Simulation summary

With DFT (r2SCAN), we obtain for hexagonal SmTaN2 (space group P6_3/mmc, #194) a volume of 12.6 Å³/atom.

With B3LYP, we obtain for tetragonal KAlTe2 (space group I4/mcm, #140) a magnetic moment of 0.00 μB/atom.

With r²SCAN+rVV10, we obtain for the orthorhombic NbICl3(011) surface (space group Immm, #71) an ionization potential of 6.47 eV.

Calculations on tetragonal Ba10Bi4O3 (space group I4/mmm, #139) with r²SCAN+rVV10, with independent particles yield a film's extinction coefficient k at 365 nm of 1.74 and a film's refractive index n at 365 nm of 2.55.

With DFT (r2SCAN), we obtain for tetragonal ordered Cd0.5Zn0.5Te (space group I-42d, #122) an electronic permittivity of 7.70.

With DFT (r2SCAN), we obtain for tetragonal Th3Si2 (space group P4/mbm, #127) a shear modulus of 51 GPa and a Young's modulus of 130 GPa.

Calculations on trigonal PbBi4Te7 (space group P-3m1, #164) with optB86b-vdW yield a volume of 34.6 Å³/atom.

Calculations on orthorhombic Li2SiSe3 (space group Cmc2_1, #36) with r²SCAN+D4 yield a static dielectric constant of 7.0.

Calculations on tetragonal MgGa2Te4 (space group I-4, #82) with r²SCAN+rVV10 yield a theoretical band gap of 1.75 eV.

Calculations on ErAG garnet with an estimate of Ce³⁺'s light (r²SCAN+U ΔSCF and a learned potential's force constants, scaled to measurement) yield an estimated energy of Ce³⁺'s 5d-4f emission of 2.45 eV.

With DFT (r2SCAN), we obtain for Li2PdGa (space group F-43m) a volume of 13.8 Å³/atom.

Calculations on orthorhombic AgSbS (space group Pnma, #62) with r²SCAN+rVV10 yield a magnetic moment of 0.00 μB/atom.

Calculations on monoclinic BaV10O17 (space group C2/c, #15) with r²SCAN+U (remark: the magnetic order is undecided) yield a magnetic moment of 0.36 μB/atom.

With r²SCAN+rVV10, we obtain for Ag2In2TeS3 (space group C2) a formation energy of -0.48 eV/atom.

Calculations on rhombohedral MgNiGe2O6 (space group R3, #146) with r²SCAN+U yield a theoretical least direct gap of 4.14 eV and a theoretical band gap with spin-orbit coupling of 4.08 eV.

With an optimally tuned hybrid with spin-orbit coupling, we obtain for orthorhombic CuHgSI (space group Pna2_1, #33) a theoretical band gap of 1.95 eV.